DFT results

FrAlSi2O6 in C2221, orthorhombic / r2SCAN meta-GGA / volume 17 Å³/atom
K5LaTe8 in I-4, tetragonal / r²SCAN+rVV10 / volume 41 Å³/atom
HgScF3 in Pm-3m / rev-vdW-DF2 / volume 15 Å³/atom
Ni2F5 in Cmmm, orthorhombic / r²SCAN+U / volume 13 Å³/atom
SrAg4Cd2 in I4/mmm, tetragonal / r2SCAN meta-GGA / volume 21 Å³/atom
ScAlO3 perovskite in Pnma / r2SCAN meta-GGA / volume 9 Å³/atom; vs experiment: volume = 9.30 Å³/atom (293 K, diffraction)
LuRu2Sb in Fm-3m, cubic / r2SCAN meta-GGA / volume 17 Å³/atom
Ti5CoGa4 in P4/mmm / r2SCAN meta-GGA / volume 15 Å³/atom